Calculated properties

Task: estimate the PBEsol result for Hf4SnGeSi2O16 (space group P-4m2).
Answer: E_f -2.92 eV/atom

Task: estimate the PBEsol+D3(BJ) result for a (11-20) slab of InAl2P3 (space group P3m1) (6.0 Å thick layer).
Answer: E_vac − E_VBM 5.42 eV

Q: What does PBEsol give for a (010) slab of Ca2Cu (space group Pnma) (6.2 Å thick layer)?
A: The mean nearest-neighbour distance is 2.765 angstrom, the extent of the slab's atomic coordinates along the surface normal is 4.229 angstrom and the shortest nearest-neighbor distance is 2.443 angstrom.

Task: estimate the PBE result for a (110) slab of L21 Ni2MnIn (4.3 Å thick layer).
Answer: net spin moment 1.16 μB/atom

Task: estimate the PET-OMAD-S+D3(BJ) (machine-learned potential) result for InGaSe2 (space group P63mc).
Answer: frequency of the lowest Γ-point optical mode (negative values denote imaginary frequencies) 20.38 cm^-1

Q: What does PBE+D3(BJ) give for the neutral sulfur vacancy (V_{S}) (site 3 of 6) in WMoS3Se (space group P3m1) (36-site supercell, all Δμ = 0 relative to the elemental phases)?
A: The ΔE_f is 3.56 eV.

Task: estimate the rev-vdW-DF2 result for a sheet of GeSb2Se4 (space group R3m) (1 layer) (remark: doubtful).
Answer: E_vac − E_VBM 5.83 eV

Q: What does SevenNet-0 (machine-learned potential) give for a fluorine substitutional on oxygen (F_{O}) (site 1 of 2) in HfZrSi2O8 (space group I-4) (1 out of 16)?
A: The ΔE_sub is 0.74 eV.

Task: estimate the PBE result for TiNbSiGe (space group Pmmn).
Answer: average DOS within approximately ±0.4 eV of the Fermi level 0.517 states/eV per atom

Task: estimate the r2SCAN result for the neutral nitrogen vacancy (V_{N}) in θ-tantalum nitride (space group P-6m2) (36 atoms per supercell).
Answer: mean outward displacement of first-shell atoms from the defect site 0.010 angstrom and greatest distance moved by any host atom 0.014 angstrom

Q: What does LDA give for the neutral antimony vacancy (V_{Sb}) in Li2TaSbO6 (space group R3) (40 atoms per supercell)?
A: The total magnetic moment per cell is 5 Bohr magnetons and the highest spin moment of any atom is 0.756 Bohr magnetons.

Q: What does HSE06@PBE give for a nanosheet of Ga2TeSe (space group P63mc) (2-layer) (remark: doubtful)?
A: The CBM depth below vacuum is 4.23 eV.

Task: estimate the r2SCAN+D4 result for a sheet of BiSbSeTe2 (space group C2/m) (1 layer).
Answer: calculated lowest direct bandgap 1.205 eV

Q: What does r2SCAN give for a neutral cadmium-on-lead antisite (Cd_{Pb}) (site 1 of 4) in Pb4CdSTe4 (space group Cm) (30 atoms per supercell)?
A: The calculated largest gap near E_F is 0.806 eV and the calculated ε(lowest unoccupied) − ε(highest occupied) is 0.806 eV.

Task: estimate the PBE+D3(BJ) result for a nanosheet of BiTaS2Se2 (space group Cm) (1L).
Answer: average DOS within approximately ±0.2 eV of the Fermi level 0.264 states/eV per atom

Task: estimate the MACE-MPA-0 (machine-learned potential) result for a neutral sodium self-interstitial (Na_{i}) in KNa4Cl5 (space group C2/m) (30-site supercell, all Δμ = 0 relative to the elemental phases).
Answer: ΔE_f 0.70 eV

Q: What does r2SCAN give for MgGe2O5 (space group Cmcm)?
A: The E_f is -2.06 eV/atom.

Task: estimate the HSE06 result for lithium thiophosphate (Li3PS4) (space group I-42m).
Answer: calculated bandgap 3.97 eV

Q: What does r2SCAN+rVV10 give for cubic CuRh2O4?
A: The highest spin moment of any atom is 0.366 Bohr magnetons.
As measured, CuRh2O4 (I41/amd) has an ordered moment of 0.56 μB (for Cu, reduced by quantum fluctuations, at 4 K, by neutron diffraction, on a powder).

Task: estimate the PBE result for a thin film exposing the (110) face of indium antimonide (InSb) (t ≈ 9 Å, outermost Sb atoms replaced with P).
Answer: calculated lowest direct bandgap 0.452 eV

Q: What does HSE06@PBE give for the (010) surface of HfSiO4 (space group Cmmm) (13.0 Å film)?
A: The E_vac − E_VBM is 8.54 eV.

Q: What does PBE+D3(BJ) give for the neutral tungsten vacancy (V_{W}) (site 1 of 3) in W3MoSe8 (space group Pmm2) (24 atoms per supercell)?
A: The mean outward displacement of first-shell atoms from the defect site is -0.037 angstrom and the greatest distance moved by any host atom is 0.053 angstrom.

Q: What does LDA give for potassium chloride (KCl)?
A: The calculated bandgap is 5.14 eV.
Measurements on it find a band gap of 8.7 eV.

Task: estimate the MACE-MPA-0+D3(BJ) (machine-learned potential) result for YAlO3 (space group R32).
Answer: shear modulus (VRH average) 78.52 GPa, modulus of elasticity (Hill average) 205.8 GPa, stiffness matrix element C11 317.8 GPa, stiffness matrix element C12 145.2 GPa, stiffness matrix element C13 122.2 GPa and stiffness matrix element C33 238.1 GPa

Task: estimate the PBE+D3(BJ) result for a (10-10) slab of wurtzite cadmium telluride (space group P63mc) (15.9 Å thick layer) (remark: doubtful: it includes the strain energy of another functional's geometry).
Answer: surface energy γ 0.34 J/m2

Task: estimate the PBEsol result for a (11-20) slab of Co2NiSi6 (space group P-3m1) (7.5 Å thick layer).
Answer: average DOS within approximately ±0.2 eV of the Fermi level 0.536 states/eV per atom

Task: estimate the LDA result for omega-phase titanium.
Answer: average DOS within approximately ±0.4 eV of the Fermi level 1.138 states/eV per atom

Q: What does PW91 give for a nanosheet of sodium gallate (NaGaO2) (remark: doubtful)?
A: The E_vac − E_VBM is 1.90 eV.

Task: estimate the HSE06 result for the (100) surface of BaCdPF (space group P4/nmm) (10.9 Å film).
Answer: calculated lowest direct bandgap 1.763 eV

Task: estimate the SevenNet-0 (machine-learned potential) result for the (11-20) surface of CoAgSi4 (space group R-3m) (7.6 Å film).
Answer: surface energy γ 0.74 J/m2

Task: estimate the r2SCAN+D3(BJ)-ATM result for a nanosheet of NbMoReS6 (space group Cm) (1L).
Answer: direction-averaged hole mass m_h (harmonic mean) 3.040 m_0

Q: What does SevenNet-0 (machine-learned potential) give for a (11-20) slab of NaBiSSe (space group R3m) (6.2 Å thick layer)?
A: The surface energy γ is 0.47 J/m2.